According to PET-OMAD-S (machine-learned potential), orthorhombic PtPdSi2 (space group Pmc2_1) has a ΔHf of -0.68 eV per atom.
At the AM05 level, the (10-10) surface of trigonal TiZr2N3 (space group P-3m1) (11.0 Å film) (remark: doubtful: it includes the strain energy of another functional's geometry) shows a γ_surf of 2.68 J/m².
According to rVV10, a phosphorus-on-tellurium substitution (site 3 of 8) in monoclinic ZrMo3Te8 (space group Pm) (1 in 16) has a ΔE_sub of 0.41 eV.
At the r2SCAN meta-GGA level, the (110) surface of hieratite (K2SiF6) (11.4 Å film) shows a conduction band minimum below the vacuum level of 0.80 eV.
According to LDA (VWN), monoclinic ordered PtS0.5Se1.5 (space group Pm) has a N(E) within ~0.4 eV of EF of 0.241 states/eV per atom.
According to RPBE, cubic ZnNiCr4Se8 (space group F-43m) (remark: doubtful: it includes the strain energy of another functional's geometry) has a ΔHf of -0.48 eV per atom.
At the r2SCAN meta-GGA level, a neutral Ni-on-C antisite in CaHfNi2C2 (space group P-4m2) (24-atom cell, from the pure elements) shows an E_form of 3.17 eV.
According to PET-OMat-S (machine-learned potential), PtNiGeSi (space group P21/m) has a ΔHf of -0.48 eV per atom.
At the DFT-LDA level, an antimony-on-germanium substitution in cubic Ge3N4 (space group I-43d) (1 in 12) (remark: doubtful) shows a net magnetic moment of the simulation cell (spin only) of 0.436 μB and a max. atomic spin moment ms of 0.078 μB.
At the HSE06+D3(BJ) level, rock-salt SrTe (space group Fm-3m) shows a computed energy band gap of 2.40 eV. In experiments on it, the smallest direct gap is 3.6 eV (optical spectroscopy).
At the DFT-LDA level, the (101) surface of CuO (space group P42/mmc) (5.0 Å film) shows a N(E) within ~0.2 eV of EF of 0.635 states/eV per atom.
According to rev-vdW-DF2, hexagonal antiperovskite NaBa3N has a N(E) within ~0.2 eV of EF of 0.699 states/eV per atom.
According to DFT (PBE), the (110) surface of cubic SnS2 (space group Pa-3) (9.0 Å film) has an electron work function of 5.39 eV. Experimentally, SnS2 (phase not stated) has a work function of 4.81 eV (single crystal, 300 K, slight surface contamination, photoemission).
At the DFT (PBE) level, a bismuth-on-tin substitution in a sheet of SnSe2 (8.33% Bi) shows a thickness t measured between outermost atomic centres of 3.264 Å, an average distance from the dopant site to its 6 nearest neighbors of 2.878 Å and a change in the in-plane area per atom of 0.816 %.
At the DFT (PBEsol) level, the (001) surface of orthorhombic TiV3O8 (space group Immm) (9.8 Å film) (remark: doubtful: it includes the strain energy of another functional's geometry) shows a γ_surf of 0.64 J/m².
According to DFT (PBE), the (100) surface of tetragonal WRuO4 (space group P-42_1m) (9.5 Å film) has a conduction band minimum below the vacuum level of 5.57 eV.
At the rev-vdW-DF2 level, a neutral vacant tungsten site in hexagonal ordered W0.5Mo0.5Te2 (space group P-6m2) (24-atom cell) shows an average outward displacement of the defect's nearest neighbors of -0.079 Å and a greatest distance moved by any host atom of 0.269 Å.
According to DFT (PBE), a (10-10) thin film of MnBi (about 11 Å thick, with As for the outermost Bi) has an electron work function of 4.54 eV.
At the DFT (PBEsol) level, a bismuth-on-hafnium substitution in a sheet of HfSe2 (1 in 12) shows an a-axis length of 3.728 Å, a thickness t measured between outermost atomic centres of 3.247 Å, an average distance from the dopant site to its 6 nearest neighbors of 2.867 Å and a change in the in-plane area per atom of 1.170 %.
At the DFT (PBEsol) level, L12 Fe3Pd (space group Pm-3m) shows a net magnetic moment μ of 2.13 μ_B/atom.
At the HSE06@PBE level, a nanosheet of monoclinic ordered Sb2S1.5Te1.5 (space group Cm) (1 layer) (remark: doubtful) shows a conduction band minimum below the vacuum level of 4.31 eV.
According to DFT (PBE), rhombohedral Li7Ag2N3 (space group R-3m) has an elastic modulus C44 of 23.22 GPa.
According to DFT (PBE), Ca3Rh4Sn13 (space group Pm-3n) has a N(E) within ~0.4 eV of EF of 0.412 states/eV per atom.
According to PBE+D3, a lead-on-copper substitution in stannite-type Cu2ZnSnSe4 (1 in 8) (remark: doubtful: it includes the strain energy of another functional's geometry) has a ΔE_sub of 0.92 eV.